Calculated properties

VMnFe4 (space group P-6m2), +1.5% biaxial strain in the (0001) plane
functional: MACE-MPA-0 (machine-learned potential)
volume: 12.2 Å³/atom

Gd2CuGa3 (space group P63/mmc, No. 194)
functional: PBE+U
volume: 19.5 Å³/atom

AuCrC2O6 (space group R-3, No. 148)
functional: MACE-MPA-0 (machine-learned potential)
remark: doubtful: it relaxed to a cell whose proportions differ from the given one's by over 8%
volume: 11.8 Å³/atom

Li2SnMoO6 (space group R3, No. 146)
functional: DFT-PBEsol
volume: 10.5 Å³/atom

ordered Ba0.5Ca0.5ReH9 (space group P-3m1, No. 164)
functional: PET-OMat-S (machine-learned potential)
volume: 9.5 Å³/atom

LuH3O3 (space group P63, No. 173)
functional: PET-MAD-S 1.6 (machine-learned potential)
volume: 8.1 Å³/atom

ordered ZnS0.5Se0.5 (space group P63mc, No. 186)
functional: Stillinger-Weber (force field)
volume: 21.4 Å³/atom

Ge15Si (space group Pm), -4.5% uniaxial strain along [010]
functional: MACE-MPA-0 (machine-learned potential)
volume: 22.7 Å³/atom

ZrTi2MoN4 (space group R3m, No. 160), +1.2% (10-10) biaxial strain
functional: PET-MAD-S 1.6 (machine-learned potential)
volume: 10.4 Å³/atom

ordered In0.5Ga0.5Sb0.25P0.75 (space group Cmm2, No. 35)
functional: DFT-r2SCAN
volume: 25.0 Å³/atom

SrZn2Ge2 (space group I4/mmm, No. 139)
functional: optB88-vdW
volume: 21.6 Å³/atom

KHF2 (space group I4/mcm, No. 140)
functional: DFT (LDA)
volume: 12.1 Å³/atom
experiment: volume 13.68 Å³/atom (diffraction)

MnVAs2Br2 (space group Pm, No. 6), under 1 GPa
functional: SevenNet-0 (machine-learned potential)
remark: doubtful: it relaxed to a cell whose proportions differ from the given one's by over 8%
volume: 20.0 Å³/atom

MoAl5 (space group P6322, No. 182), uniaxial strain ∥ [0001]: +2%
functional: DFT-r2SCAN
volume: 15.3 Å³/atom
experiment: unstrained MoAl5 (P6322): volume 15.43 Å³/atom (diffraction)

zinc-blende SiGe (space group F-43m)
functional: DFT (LDA)
volume: 21.1 Å³/atom

cubic HfO2, under 8 GPa
functional: MS2
volume: 10.4 Å³/atom
experiment: HfO2 (Fm-3m) at ambient pressure: volume 11.15 Å³/atom (diffraction)

Ga6P5As (space group P-4m2), +0.5% uniaxial strain along [100]
functional: GFN1-xTB (tight binding)
volume: 22.8 Å³/atom

B1 NbC
functional: DFT-r2SCAN
volume: 11.2 Å³/atom
experiment: volume 11.16 Å³/atom (diffraction)

YPdTlO4 (space group I4mm, No. 107)
functional: MACE-MPA-0 (machine-learned potential)
volume: 13.4 Å³/atom

α-MoTe2
functional: r2SCAN+rVV10
volume: 25.8 Å³/atom
experiment: volume 24.96 Å³/atom (diffraction)

W6Mo (space group R-3), +3% biaxial strain in the (0001) plane
functional: GFN1-xTB (tight binding)
volume: 18.0 Å³/atom

CdPb3STe3 (space group Pmm2, No. 25)
functional: PET-MAD-S 1.6 (machine-learned potential)
volume: 40.9 Å³/atom

orthorhombic GeS (space group Pnma), +3.6% biaxial strain in the (100) plane
functional: r2SCAN+rVV10
volume: 22.1 Å³/atom
experiment: unstrained GeS (Pnma): volume 20.54 Å³/atom (diffraction)

CoNiSi4 (space group C2/m, No. 12), uniaxial strain ∥ [001]: +3%
functional: GFN1-xTB (tight binding)
volume: 14.3 Å³/atom